Simulation summary

formula  symmetry  method  result  expt.
antifluorite dilithium selenide  Fm-3m  r2SCAN  atomic volume 17.9 A^3/atom  volume 18.05 Å³/atom (diffraction)
cobalt monoboride (CoB)  P2_13  r2SCAN  bulk elastic modulus 300 GPa  -
gallium(III) phosphate (GaPO4)  P2_1/c  PBE  magnetic moment 0.00 μ_B/atom  -
CeAuSb2  P4/nmm  r2SCAN  ΔE_f -0.81 eV/atom  -